Calculated properties

Compound & Symmetry & Theory & Average volume per atom [A^3/atom] & observed \\
\hline
Cu2BeGeSe4 & I-4 & DFT-r2SCAN & 20.2 & - \\
HfTa2Sb & P4_2/mmc & DFT-r2SCAN & 19.2 & - \\
Li5GaN4 & I-4m2 & DFT-r2SCAN & 9.7 & - \\
RbNaAl2(CN2)4 & P2_12_12 & r2SCANh & 12.0 & - \\
KH & Cmcm & DFT-r2SCAN & 21.0 & KH (Fm-3m): volume = 23.15 Å³/atom (diffraction) \\
ThMo6S8 & R-3 & DFT-r2SCAN & 18.4 & - \\
β-TeO2 & - & HSE06+D3 & 15.0 & volume = 15.36 Å³/atom (diffraction) \\
KNaCaCuO2 & I-4m2 & DFT-r2SCAN & 16.9 & - \\